First-principles data

GFN1-xTB (tight binding) gives Sn2PbSi5 (space group P-42m, No. 111) (-0.75% [001] uniaxial strain) (remark: without LO-TO splitting) a highest-frequency Γ mode without LO–TO splitting of 417 cm⁻¹.
r2SCAN+D3(BJ) gives GaS (gallium(II) sulfide) (space group R-3m, No. 166) (remark: without LO-TO splitting) a highest-frequency Γ mode without LO–TO splitting of 370 cm⁻¹. Experimentally, GaS (3R rhombohedral R-3m) has a highest zone-centre phonon of 362 cm⁻¹ (film, Raman).
DFT (r2SCAN) gives antifluorite K2O (space group Fm-3m) (remark: without LO-TO splitting) a highest-frequency Γ mode without LO–TO splitting of 217 cm⁻¹.
DFT (PBEsol) gives CaCu2Te2 (space group P-3m1, No. 164) (remark: without LO-TO splitting) a highest-frequency Γ mode without LO–TO splitting of 193 cm⁻¹.
hybrid DFT (HSE06) predicts that Ta5Al (space group Cmmm, No. 65) (remark: without LO-TO splitting) has a highest-frequency Γ mode without LO–TO splitting of 298 cm⁻¹.
DFT (PBEsol) gives La2ZnTiO6 (space group R-3) (remark: without LO-TO splitting) a highest-frequency Γ mode without LO–TO splitting of 711 cm⁻¹.
hybrid DFT (HSE06) predicts that RbPSSe2 (space group Immm, No. 71) (remark: without LO-TO splitting) has a highest-frequency Γ mode without LO–TO splitting of 532 cm⁻¹.
DFT (PBEsol) gives SrFe2Sb2 (space group P-3m1, No. 164) (in the unit cell of SrMn2Sb2) (remark: without LO-TO splitting) a highest-frequency Γ mode without LO–TO splitting of 255 cm⁻¹.
DFT (r2SCAN) predicts that PtIr2Cu3 (space group P-6m2, No. 187) (+1.5% biaxial strain parallel to (0001)) (remark: without LO-TO splitting) has a highest-frequency Γ mode without LO–TO splitting of 238 cm⁻¹.
DFT (r2SCAN) predicts that AgTlGeSe4 (space group I-4, No. 82) (remark: without LO-TO splitting) has a highest-frequency Γ mode without LO–TO splitting of 269 cm⁻¹.
DFT (PBEsol) predicts that ordered Mg0.5Hg0.5O (space group P6_3/mmc, No. 194) (remark: without LO-TO splitting) has a highest-frequency Γ mode without LO–TO splitting of 738 cm⁻¹.
vdW-DF2 predicts that CdWS4 (space group I4_1/a, No. 88) (remark: doubtful: it relaxed to a cell whose proportions differ from the given one's by over 8%; without LO-TO splitting) has a highest-frequency Γ mode without LO–TO splitting of 444 cm⁻¹.
hybrid DFT (HSE06) predicts that BSi2As (space group I-42d, No. 122) (3 GPa) (remark: without LO-TO splitting) has a highest-frequency Γ mode without LO–TO splitting of 795 cm⁻¹.
PET-OMat-S (machine-learned potential) predicts that Al5N2PAs2 (space group R3m, No. 160) (remark: without LO-TO splitting) has a highest-frequency Γ mode without LO–TO splitting of 681 cm⁻¹.
DFT (PBEsol) predicts that ordered Ga0.5Al0.5N (space group P-4m2, No. 115) (10 GPa) (remark: without LO-TO splitting) has a highest-frequency Γ mode without LO–TO splitting of 807 cm⁻¹.
MACE-MPA-0+D3(BJ) (machine-learned potential) predicts that Li2H6PtO6 (space group P-3, No. 147) (-1.5% biaxial strain parallel to (0001)) (remark: without LO-TO splitting) has a highest-frequency Γ mode without LO–TO splitting of 3303 cm⁻¹.
DFT (PBEsol) predicts that NbIrCoAl (space group F-43m, No. 216) (remark: without LO-TO splitting) has a highest-frequency Γ mode without LO–TO splitting of 300 cm⁻¹.
DFT (PBEsol) gives KCl2 (space group C2/m, No. 12) (remark: without LO-TO splitting) a highest-frequency Γ mode without LO–TO splitting of 375 cm⁻¹.
DFT (r2SCAN) gives hexagonal delafossite ScCuO2 (remark: without LO-TO splitting) a highest-frequency Γ mode without LO–TO splitting of 749 cm⁻¹.
hybrid DFT (HSE06) gives chalcopyrite cadmium germanium phosphide (-2% biaxial strain parallel to (110)) (remark: without LO-TO splitting) a highest-frequency Γ mode without LO–TO splitting of 408 cm⁻¹.
PET-OMAD-S (machine-learned potential) gives CaNb2O6 (calcium metaniobate) (space group C2/m, No. 12) (remark: without LO-TO splitting) a highest-frequency Γ mode without LO–TO splitting of 833 cm⁻¹. In the lab, CaNb2O6 (Pbcn) shows a highest zone-centre phonon of 904 cm⁻¹ (powder, FT-Raman at room temperature).
hybrid DFT (HSE06) gives kotulskite (PdTe) (space group P63/mmc) (-1.2% uniaxial strain along [1-100]) (remark: without LO-TO splitting) a highest-frequency Γ mode without LO–TO splitting of 180 cm⁻¹.
hybrid DFT (HSE06) gives TaGa2Al (space group I4/mmm, No. 139) (remark: without LO-TO splitting) a highest-frequency Γ mode without LO–TO splitting of 337 cm⁻¹.
DFT (PBEsol) predicts that KAg2PSe4 (space group I-42m, No. 121) (remark: without LO-TO splitting) has a highest-frequency Γ mode without LO–TO splitting of 398 cm⁻¹.